CrVO3 (space group R32), +2% biaxial strain in the (0001) plane by WC → net magnetic moment 0.00 μB/atom
YMnSi (space group No. 129) by DFT (LDA) → net magnetic moment 0.64 μB/atom
CrFe4 (space group No. 12) by DFT (LDA) → net magnetic moment 1.57 μB/atom
CsCrS2 (space group No. 166) by DFT-PBE → net magnetic moment 0.75 μB/atom
MnFe3Ge8 (space group No. 21), -2% uniaxial strain along [010] by DFT (LDA) → net magnetic moment 0.31 μB/atom
CoCl2 (space group No. 12), on the lattice of FeCl2 by PBE+D2 → net magnetic moment 0.00 μB/atom
SrCo4Pb2 (space group No. 69) by DFT-PBE → net magnetic moment 0.00 μB/atom
LaCoO3 (space group No. 74), -1.5% biaxial strain in the (010) plane by DFT (LDA) → net magnetic moment 0.00 μB/atom; vs measured: LaCoO3 (phase not stated): saturation moment per atom = 0.14 μB (film, 10 K, epitaxially strained on LSAT(111))
CaCoCO2 (space group No. 123) by DFT-PBEsol → net magnetic moment 0.13 μB/atom
Cs2NiO2 (space group No. 139), -0.8% biaxial strain in the (001) plane by DFT-PBEsol → net magnetic moment 0.40 μB/atom
CuCo7 (space group P4/mmm) by DFT (LDA) → net magnetic moment 1.38 μB/atom
CoZnMn4O8 (space group F-43m) by PBE+U → net magnetic moment 0.93 μB/atom
ordered Ba0.5Ca0.5RuO3 (space group No. 44) by DFT-PBE → net magnetic moment 0.39 μB/atom
Fe3AsO7 (space group No. 160), spins alternating (0001) planes by PBE+U → net magnetic moment 0.00 μB/atom
V3MoO6 (space group No. 146), on the lattice of Nb3MoO6 by DFT-PBEsol (remark: doubtful) → net magnetic moment 0.31 μB/atom
Ru2Ir5Co5 (space group No. 156) by DFT-PBEsol (remark: doubtful) → net magnetic moment 0.59 μB/atom
MgCoO2 (space group No. 31) by r2SCAN+rVV10 (remark: not the ground state) → net magnetic moment 0.75 μB/atom
Mn2PCl (space group No. 156) by DFT-PBE (remark: not the ground state) → net magnetic moment 1.54 μB/atom
RbScCoF6 (space group No. 74) by PBE+U → net magnetic moment 0.00 μB/atom
Fe3Se4 (space group No. 12), -0.8% biaxial strain in the (010) plane by DFT-PBEsol → net magnetic moment 0.43 μB/atom; vs measured: unstrained Fe3Se4 (C2/m): saturation moment per atom = 0.09857 μB (experimental value quoted from Adachi 1961)
LuGdIn2 (space group No. 225) by LDA (VWN) → net magnetic moment 1.78 μB/atom
LaMnGa2 (space group No. 123), +2.4% biaxial strain in the (001) plane by DFT-r2SCAN → net magnetic moment 0.90 μB/atom
Ta7Fe6 (space group No. 166) by DFT-r2SCAN → net magnetic moment 0.73 μB/atom
Ti3VO8 (space group No. 8) by PBE+U → net magnetic moment 0.08 μB/atom